DFT results

Within r2SCAN, a (010)-oriented surface of Rb<sub>2</sub>WF<sub>4</sub>Cl<sub>2</sub> (C2/m) (6.2 Å film) is found to have a ⟨d<sub>NN</sub>⟩ of 2.245 angstrom, an extent of the slab's atomic coordinates along the surface normal of 4.828 angstrom and a shortest interatomic distance d<sub>min</sub> of 1.858 angstrom. TaIrCu<sub>4</sub> intermetallic (F-43m) was studied in HSE06, where its calculated VBM–CBM gap equals 0.00 eV. Within rev-vdW-DF2, Nb4Sn3 (I4/mmm) is found to have a density of electronic states g(E) within roughly 0.4 eV on either side of the Fermi level of 0.590 states/eV per atom. Within TM, a (10-11)-oriented surface of ilmenite-type CaSnO<sub>3</sub> (9.1 Å film) is found to have an ionization energy of 5.03 eV. Experiment gives CaSnO3 (Pnma) an ionisation energy of 8.207 eV (film, 17 nm, in situ UPS).